With PBEsol+D3(BJ), we obtain for LiAgC₂ (P6̄m2, no. 187) an average volume per atom of 15.3 Å³ per atom. Calculations on RuCo₂PtRh₂Al₆ (Pmm2, no. 25) with hybrid DFT (HSE06) yield an average volume per atom of 12.6 Å³ per atom. With hybrid DFT (HSE06), we obtain for FePdAl₂ (P4/mmm, no. 123) (remark: without LO-TO splitting) a highest phonon wavenumber at q = 0 (without LO–TO splitting) of 453 1/cm. With DFT (PBEsol), we obtain for Cu2ZnSnS4 (I-42m) (+1.5% uniaxial strain along [110]) a calculated bandgap energy of 0.00 eV. With MACE-MPA-0 (machine-learned potential), we obtain for V₃Mo₂Cr₄ (P3̄m1, no. 164) (at 5 GPa) an average volume per atom of 12.9 Å³ per atom. With PBEsol+DMFT, we obtain for CrIr₂ (Cm, no. 8) a maximum long-time d-shell magnetic moment in the paramagnetic phase of 0.381 μ_B, a maximum equal-time d-shell moment of 2.108 μ_B and a quasiparticle mass enhancement factor m*/mb of 1.242. With r²SCAN+rVV10, we obtain for HfZr₃O₈ (P1, no. 1) (-0.75% biaxial strain in the (001) plane) (remark: doubtful) a me* of 1.90 m0. Calculations on ZrPd2Cu (I4/mmm) (-4.5% biaxial strain in the (110) plane) with DFT (r2SCAN) yield a density of states within about 0.2 eV of the Fermi energy of 0.405 states/eV per atom, an average Fermi velocity of 4.891 10⁵ m/s, a strain-induced change in total energy of 67.65 meV atom⁻¹ and an average of the two in-plane principal stresses (tension taken as positive) of -15.32 GPa. Calculations on Ga₄AlN₂As₃ (R3m, no. 160) (-1% uniaxial strain along [1-100]) with DFT (PBEsol) yield an average volume per atom of 17.6 Å³ per atom. Calculations on C₁₀H₂₄Cu₂N₄O₈ (P1̄, no. 2) (at 2 GPa) with r²SCAN+D3(BJ) (remark: not the ground state; doubtful: two programs disagree under rVV10) yield a me* of 4.75 m0. Calculations on Nb₂PtAg₃ (Pmm2, no. 25) with hybrid DFT (HSE06) yield a calculated bandgap energy of 0.00 eV. Calculations on Cs₂PtBi₂ (Cmcm, no. 63) with hybrid DFT (HSE06) yield a me* of 0.26 m0. Calculations on LiZrPdIn (P4̄3m, no. 215) with DFT (PBEsol) yield a ΔEf of -0.50 eV/atom. Calculations on MnFe₅CoNi (Immm, no. 71) with DFT (r2SCAN) yield a magnetization M of 2.38 μB per atom. Calculations on 3R-LaCuO₂ (-1.6% biaxial strain in the (10-10) plane) with PET-OMat-S (machine-learned potential) yield an average volume per atom of 17.9 Å³ per atom. As measured, unstrained LaCuO2 (R-3m) has a volume of 18.10 Å³/atom (diffraction). With r²SCAN+rVV10, we obtain for C5FeO5 (C2/c) (remark: doubtful) a reciprocal of the direction-averaged inverse hole effective mass of 5.964 m0. With PET-OMAD-S (machine-learned potential), we obtain for Ti5Zn3 (Cmmm) a ΔEf of -0.14 eV/atom. With DFT (PBEsol), we obtain for RbLaSe2 (R-3m) a reciprocal of the direction-averaged inverse hole effective mass of 0.601 m0. Calculations on Mo3ReS6Te2 (Cm) with mBEEF yield a density of states within about 0.4 eV of the Fermi energy of 0.241 states/eV per atom. Calculations on Ge₇C (Pmm2, no. 25) (+3% biaxial strain in the (010) plane, other dimensions held) with hybrid DFT (HSE06) yield a calculated bandgap energy of 0.00 eV. With PET-MAD-S 1.6 (machine-learned potential), we obtain for In₅GaAlAs₇ (R3m, no. 160) a compression modulus of 68 GPa. Calculations on Sc₄AuCu₂Ga (R3̄m, no. 166) with DFT (PBEsol) yield a calculated bandgap energy of 0.00 eV. Calculations on Pt₃ZnSb₂ (Cmcm, no. 63) (on the lattice of Pt3BiSb2) with SOGGA11 yield a density of states within about 0.4 eV of the Fermi energy of 0.414 states/eV per atom. Calculations on Zr2YSe4 (P2/m) with DFT (r2SCAN) yield a mass per unit volume of 5.667 g/cm^3, an average distance from each atom to its closest neighbor of 2.745 angstrom, an a-axis lattice constant of 6.497 angstrom, a lattice parameter b of 3.816 angstrom, a c of 6.943 angstrom and an angle β between the conventional lattice vectors a and c of 91.29 °.